MoAlFeO4 [Imma] was studied in r2SCAN+U, where its density equals 5.27 g/cm3 and its E_hull (compound itself excluded from the hull) equals 13 meV/atom.
Ca2AsN3 [C2/m] was studied in HSE06 hybrid DFT, where its theoretical energy gap equals 1.6 eV.
Within r2SCAN meta-GGA, YPt2In [P63/mmc] is found to have a V/N of 20 Å³ per atom.
Within r2SCAN meta-GGA, Ni6CoMgH2 [Fm-3m] is found to have a theoretical energy gap of 0.0 eV.
vaterite LuBO3 [C2/c] was studied in PBEsol ΔSCF, where its Stokes shift of Ce(III) luminescence equals 0.14 eV.
rutile vanadium dioxide [P4_2/mnm] was studied in r2SCAN meta-GGA, where its V/N equals 10 Å³ per atom. Experimentally, it has a volume of 9.77 Å³/atom (diffraction).
Zr5N3 [P-62m] was studied in r2SCAN meta-GGA, where its cohesive energy of the solid equals 6.18 eV/atom.
Within r2SCAN+U, MnSr2TeO6 [Fm-3m] is found to have a density of 5.78 g/cm3 and an E_hull (compound itself excluded from the hull) of 15 meV/atom.
dicobalt phosphide [Fm-3m] (double counting: fixed, kelvin: 600) was studied in PBEsol+DMFT at 600 K with a fixed double counting, paramagnetic, where its E_g (DMFT, paramagnetic) equals 0.0 eV, its ratio of the DMFT effective mass to the band mass equals 1.3, its DMFT Sommerfeld coefficient per mole of formula units equals 4.5 mJ/(mol K²), its largest long-time local moment (z component, paramagnetic DMFT) equals 0.1 μB and its max. local √⟨m_z²⟩ (DMFT) equals 1.37 μB.
UNaS2 [R-3m] was studied in DFT (PBE), where its density equals 5.91 g/cm3, its E_hull (compound itself excluded from the hull) equals 25 meV/atom, its cohesive energy of the solid equals 4.74 eV/atom and its D(E_F) equals 0.85 per eV per atom.
Within r2SCAN meta-GGA, CuTm5Si2 [Cmcm] is found to have a density of 8.62 g/cm3, an E_hull (compound itself excluded from the hull) of 40 meV/atom and a D(E_F) of 0.55 per eV per atom.
Ir3ScB [Pm-3m] was studied in r2SCAN meta-GGA, where its ΔH_f equals -0.7 eV/atom.
Within r2SCAN meta-GGA, lithium fluoride is found to have a theoretical direct band gap of 10.33 eV. Experimentally, LiF (Fm-3m) has a band gap of 13.6 eV (NaCl structure).
GaBe4Fe [F-43m] was studied in r2SCAN meta-GGA, where its density equals 4.91 g/cm3, its E_hull (compound itself excluded from the hull) equals 46 meV/atom, its cohesive energy of the solid equals 3.85 eV/atom and its D(E_F) equals 0.28 per eV per atom.
Within DFT (PBE), antimony(III) oxyfluoride [P2_12_12_1] is found to have a ΔH_f of -1.7 eV/atom.
Within HSE06 hybrid DFT, Bi2CdRa2 [Ibam] is found to have a theoretical energy gap of 0.6 eV.
GdY2As2 [Immm] was studied in r2SCAN meta-GGA, where its magnetic moment equals 0.0 μB/atom.
Within r2SCAN meta-GGA, Sn2Cd2Ba [I4/mmm] is found to have a density of 6.71 g/cm3, a cohesive energy of the solid of 2.61 eV/atom and a D(E_F) of 0.187 per eV per atom.
anti-La2O3-type magnesium nitride was studied in r2SCAN meta-GGA, where its V/N equals 11 Å³ per atom.
Ca9Ge [Cmcm] was studied in DFT (PBE), where its V/N equals 39 Å³ per atom.
Within r2SCAN meta-GGA, CrZr4Si3 [I4/mcm] is found to have a ΔH_f of -0.7 eV/atom.
Within r2SCAN+rVV10, U2Sc7S10 [Pm] is found to have a magnetic moment of 0.0 μB/atom.
Li7Pd6Pb5 [P-62m] was studied in r2SCAN meta-GGA, where its magnetic moment equals 0.0 μB/atom.
Within r2SCAN meta-GGA, La2O(CN2)2 [Pm] is found to have a theoretical direct band gap of 3.36 eV.
Within r2SCAN meta-GGA, BaRh2AsP [I4mm] is found to have a ΔH_f of -1.0 eV/atom.
VP2O7 [P-1] was studied in DFT (PBE), where its maximum on-site magnetic moment equals 0.70 μB, its saturation magnetisation μ_0M_s equals 0.00 T and its FM stabilisation energy against the most favourable competing order equals -11 meV per magnetic atom.
SnSi3Te6 [R-3m] was studied in DFT (PBE), where its magnetic moment equals 0.0 μB/atom.
Within DFT (PBE), MnZnO3 [R-3] is found to have a maximum on-site magnetic moment of 2.39 μB, a saturation magnetisation μ_0M_s of 0.00 T and a FM stabilisation energy against the most favourable competing order of -9 meV per magnetic atom.
PtBrCl [P2_1] was studied in r2SCAN+rVV10, where its density equals 7.21 g/cm3 and its cohesive energy of the solid equals 3.39 eV/atom.
UYAs2 [Fd-3m] was studied in r2SCAN meta-GGA, where its magnetic moment equals 0.7 μB/atom.
Within r2SCAN meta-GGA, BaNaBO3 [C2/m] is found to have a theoretical direct band gap of 4.47 eV.
alpha-zinc sulphate was studied in r2SCAN meta-GGA, where its V/N equals 11 Å³ per atom. When it is measured, the volume is 11.48 Å³/atom (diffraction).